DFT results

Within LDA, Mg5ZnS2Se2Te2 (P1, No. 1) is found to have a computed smallest direct gap of 1.693 eV. BN (F-43m) (+2.25% shear strain between [110] and [001]) was studied in DD-r2SCANH, where its computed smallest direct gap equals 11.21 eV. Measurements on BN (hexagonal layered, P63/mmc) find a smallest direct gap of 6.36 eV (film, 300 K, photocurrent excitation spectroscopy). magnesium germanium nitride (I-42d, No. 122) (-3.6% isotropic strain within the (110) plane) was studied in WC, where its computed smallest direct gap equals 2.632 eV. Measurements on MgGeN2 (Pna21) find a band gap of 4.28 eV (film, optical transmittance). hafnon (hafnium silicate) ((110) in-plane biaxial strain of +2%, no out-of-plane cell relaxation) was studied in mBJ, where its computed smallest direct gap equals 7.089 eV.